formula & space group & system & functional & remark & result & lab value \\
\hline
LaAg$_{2}$Au$_{2}$In & Imm2, #44 & - & DFT-PBEsol & doubtful: the cell and its end members may not have kept one structure & ΔE$_{mix}$ vs. F$\bar{4}$3m LaAg$_{4}$In and F$\bar{4}$3m LaAu$_{4}$In -26.69 meV atom⁻¹ & - \\
Mg2Ge4TeS2Se3 & Cm & - & DFT-PBEsol & - & effective mass of electrons 0.21 m0 & - \\
CsK$_{2}$H$_{2}$F & Immm, #71 & - & DFT-PBEsol & - & highest zone-center phonon frequency of the computed cell 800.0 1/cm & - \\
GeSbTe$_{3}$ & R$\bar{3}$, #148 & - & rVV10 & - & E$_{form}$ -0.08 eV/atom & - \\
Ga$_{2}$Al$_{4}$Sb$_{3}$As$_{3}$ & Pmm2, #25 & - & DD-RSH-CAM & - & calculated bandgap 1.28 eV & - \\
Pt$_{5}$Sn$_{2}$ & P4/mmm, #123 & - & WC & doubtful: it includes the strain energy of another functional's geometry & E$_{form}$ -0.30 eV/atom & - \\
L12 Pt3Sn & Pm-3m & -0.5% biaxial strain in the (111) plane & DFT-PBEsol & - & lowest zone-centre optic mode frequency (negative when imaginary) 89.56 1/cm & - \\
rock-salt NbC & Fm-3m & +2% biaxial strain in the (110) plane & r2SCAN+D3(BJ) & - & calculated bandgap 0.00 eV & unstrained NbC (Fm-3m): band gap 0 eV (a metal, no gap) \\
strontium orthosilicate & Fddd, #70 & - & r2SCAN+D3(BJ)-ATM & doubtful & hole effective mass (harmonic mean over directions) 2.174 m0 & - \\
RbVOBrCl$_{3}$ & P1, #1 & - & DFT-HSE06 & - & shear modulus (VRH average) 2.19 GPa; Young's modulus (Voigt–Reuss–Hill average) 5.51 GPa; highest zone-center phonon frequency of the computed cell 1114 1/cm; ΔE$_{mix}$ vs. C2 RbVOBr$_{4}$ and C2 RbVOCl$_{4}$ 2.107 meV atom⁻¹; VRH Poisson's ratio 0.257; polycrystalline longitudinal sound velocity 1.596 km s⁻¹ & - \\
ordered HgBr$_{1.5}$I$_{0.5}$ & Cm, #8 & - & DFT (LDA) & - & hole effective mass (harmonic mean over directions) 0.640 m0; shear modulus (VRH average) 7.57 GPa; Young's modulus (Voigt–Reuss–Hill average) 19.46 GPa; VRH Poisson's ratio 0.285 & - \\
Bi2O2Te & I4/mmm & +1% uniaxial strain along [001] & DFT-PBEsol & - & volume per atom 20.0 Å³/atom & - \\
TaCoGe & P4/nmm, #129 & -0.75% strain applied along the [001] axis & PBEsol+DMFT & - & calculated bandgap 0.00 eV & - \\
ordered Sb$_{1.5}$As$_{2.5}$Ga$_{0.5}$Al$_{0.5}$ & Cm, #8 & - & DFT-HSE06 & - & calculated bandgap 0.00 eV & - \\
Ag$_{2}$SiTe$_{3}$ & Imm2, #44 & - & PET-OMat-S (machine-learned potential) & - & volume per atom 31.3 Å³/atom & - \\
EuGe2-type barium disilicide & - & at 6 GPa & DFT-r2SCAN & - & volume change -8.983 % & - \\